Computed values

Compound	Space group	Case	Functional	Remark	Result	measured
Ge2LuNi2	I4/mmm, #139	-	SCAN	doubtful: it includes the strain energy of another functional's geometry	ΔEf -0.7 eV per atom	-
antifluorite K2O	-	-	LDA	-	average volume per atom 20 Å^3/atom	volume 22.22 Å³/atom (diffraction)
antifluorite Na2Se	Fm-3m	-	PBEsol	-	G_VRH 15.54 GPa; polycrystalline Young's modulus (Hill) 38.73 GPa; C11 46.31 GPa; C12 15.06 GPa; C44 15.48 GPa	-
Rb	Im-3m, #229	-	AM05	-	average volume per atom 73 Å^3/atom	volume 87.10 Å³/atom (5 K, diffraction)
Al3AsP2	P3m1, #156	-	GW (G0W0@PBEsol)	-	theoretical minimum vertical band gap 3.209 eV	-
zinc-blende CdTe	F-43m	-	PBEsol	-	G_VRH 14.03 GPa; polycrystalline Young's modulus (Hill) 37.83 GPa; C11 52.83 GPa; C12 35.85 GPa; C44 19.64 GPa	shear modulus 13.9 GPa (polycrystal), Young's modulus 36.5 GPa (polycrystal, 298 K, hot-pressed Irtran), C11 53.3 GPa (cubic, single crystal, 300 K, ultrasonic or resonance frequency), C12 37.4 GPa (zinc blende, 298 K), C44 20.4 GPa (cubic)
IrNb3	Pm-3n, #223	-	PBE	-	average volume per atom 17 Å^3/atom	volume 16.89 Å³/atom (diffraction)
CuIr	P-6m2, #187	-	r2SCAN	-	lowest ω_opt(Γ) (< 0 if imaginary) 103.3 cm^-1; phonon-limited basal-plane resistivity at room temperature 19.25 uOhm cm; phonon-induced electrical resistivity in the c direction at room temperature 37.54 uOhm cm; total EPC strength λ 0.550; mean free path of electrons at room temperature 3.326 nm	-
LiMgPdSn	F-43m, #216	-	PBE	-	average volume per atom 17 Å^3/atom	volume 16.54 Å³/atom (diffraction)
rock-salt ScSe	-	-	PET-OMat-S (machine-learned potential)	without LO-TO splitting	maximum zone-center phonon frequency (no LO-TO splitting) 227 cm^-1	-
A15 Nb3Sn	-	-	PET-MAD-S 1.6 (machine-learned potential)	-	average volume per atom 19 Å^3/atom	volume 18.64 Å³/atom (diffraction)
carobbiite (FK)	-	-	PBEsol+D3	-	average volume per atom 18 Å^3/atom	volume 19.11 Å³/atom (diffraction)
N2ScY	P-4m2, #115	-	PET-OMat-S+D3(BJ) (machine-learned potential)	-	incompressibility 128 GPa	-
α-NiS	P6_3/mmc, #194	-	LDA	-	D(E) averaged from about 0.2 eV below to about 0.2 eV above EF 0.594 states/eV per atom; mean carrier speed at the Fermi energy 3.664 10⁵ m/s	-
CHf3N2	P-3m1, #164	-	r2SCAN	-	average volume per atom 12 Å^3/atom	-
NbWRhAl	P4mm	-	r2SCAN	-	average volume per atom 16 Å^3/atom	-
KScTe2	R-3m, #166	-	LDA	-	theoretical minimum vertical band gap 1.151 eV	-
B2 YZn	Pm-3m, #221	-	PBE	-	C44 43.55 GPa; Voigt-Reuss-Hill Poisson ratio ν_VRH 0.268; polycrystalline longitudinal sound velocity 4.345 km s⁻¹; transverse elastic wave velocity in the polycrystal 2.446 km s⁻¹; Debye temperature ΘD from the average sound velocity 285.2 K	C44 47.3 GPa (single crystal, single-crystal measurement), Debye temperature 306.8 K (single crystal, from elastic constants, single-crystal elastic constants)
Al2TiW	P4/mmm, #123	on the lattice of TiCuAl2	PBEsol	without LO-TO splitting	maximum zone-center phonon frequency (no LO-TO splitting) 396 cm^-1	-
ScInN2	P4/mmm	-	PET-MAD-S 1.6 (machine-learned potential)	-	C44 134.3 GPa; Voigt-Reuss-Hill Poisson ratio ν_VRH 0.236; polycrystalline longitudinal sound velocity 7.462 km s⁻¹; transverse elastic wave velocity in the polycrystal 4.387 km s⁻¹; Debye temperature ΘD from the average sound velocity 632.7 K	-
alpha-Ti	P63/mmc	-2.4% biaxial strain in the (0001) plane	SevenNet-l3i5 (machine-learned potential)	without LO-TO splitting	maximum zone-center phonon frequency (no LO-TO splitting) 99 cm^-1	-
CLi2N2	I4/mmm, #139	at 9 GPa	rSCAN	-	average volume per atom 10 Å^3/atom	CLi2N2 (I4/mmm) at ambient pressure: volume 11.78 Å³/atom (diffraction)
rhombohedral YOF	R-3m	-	HSE06@PBE	-	theoretical minimum vertical band gap 6.841 eV	band gap 7.2 eV (powder)
Al3GaN4	I-42m, #121	-4.5% biaxial strain in the (100) plane, other dimensions held	PBEsol	doubtful	me* 0.38 m₀	-
zinc-blende AlAs	-	+2.25% uniaxial strain along [111], other dimensions held	HSE06	-	theoretical minimum vertical band gap 2.593 eV	unstrained AlAs (F-43m): smallest direct gap 3.02 eV (300 K)
zinc-blende BeSe	F-43m	at 20 GPa	PBEsol	-	unit-cell edge length a 4.835 angstrom; ρ 5.171 g/cm3; mean distance to the closest neighbouring atom 2.094 angstrom; shortest Se–neighbor distance in the first coordination shell 2.094 angstrom; longest Se bond length in the first coordination shell 2.094 angstrom; volume change -16.25 %	BeSe (sphalerite, F-43m) at ambient pressure: a = 5.139 Å (298 K); BeSe (zincblende, F-43m) at ambient pressure: density 4.32 g/cm³ (calculated density)
rock-salt IRb	Fm-3m, #225	-	PBE	-	theoretical minimum vertical band gap 3.939 eV	band gap 6.1 eV (rocksalt)
wurtzite ZnO	P63mc	-2.25% biaxial strain in the (0001) plane	PBEsol	-	C13 126.3 GPa; C33 263.5 GPa; C44 30.96 GPa; ΔE vs. the undeformed cell 9.203 meV atom⁻¹; average in-plane stress (tensile positive) -4.879 GPa; Voigt-Reuss-Hill Poisson ratio ν_VRH 0.392	unstrained ZnO (P63mc): C13 106.1 GPa (300 K), C33 211 GPa, C44 42.47 GPa (single crystal, 300 K), Poisson's ratio 0.345 (isotropic average of measured elastic constants)
CN3Ti4	Pm-3m, #221	-	PBEsol	-	average volume per atom 9 Å^3/atom	-
argutite (GeO2)	-	-	PBEsol	-	average volume per atom 9 Å^3/atom	volume 9.23 Å³/atom (diffraction)
rock-salt HfN	Fm-3m	-2.4% biaxial strain in the (110) plane	PBE+SOC	-	theoretical VBM–CBM gap 0.0 eV	unstrained HfN (Fm-3m): band gap 0 eV (a metal, no gap)
Li2RhAl	F-43m	-	PBEsol	-	C44 60.67 GPa; Voigt-Reuss-Hill Poisson ratio ν_VRH 0.301; polycrystalline longitudinal sound velocity 5.563 km s⁻¹; transverse elastic wave velocity in the polycrystal 2.967 km s⁻¹; Debye temperature ΘD from the average sound velocity 418.7 K	-